formula	space group	case	experimental value	theory	remark	magnetic moment [μ_B/atom]
MnBeZn2O4	I-42m	-	-	r²SCAN	-	0.62
MnPd2Ga	Fm-3m	-	-	WC	-	1.02
monoclinic Cu3Fe2InS6	C2	-	-	PBEsol	not the ground state	0.59
monoclinic Ag2CoNi3	P2/m	cell parameters taken from CoNi3Cu2	-	r²SCAN	-	0.57
rhombohedral MnO6Sn2Zn	R3	-	-	HISS	-	0.50
trigonal CoO2Pb2Se2Zn	P3m1	-	-	optB88-vdW+U	not the ground state	0.38
Cu3Au-type Pt3V	-	uniaxial [111] strain of +2%, laterally clamped	unstrained Pt3V (Pm-3m): saturation moment per atom = 0.025 μB (4.2 K, high-field magnetization to 150 kOe)	r2SCAN+SOC	doubtful	0.34
tetragonal CdCo2NNi	P4/mmm	cell parameters taken from Co2NiZnN	-	r2SCAN+SOC	-	0.59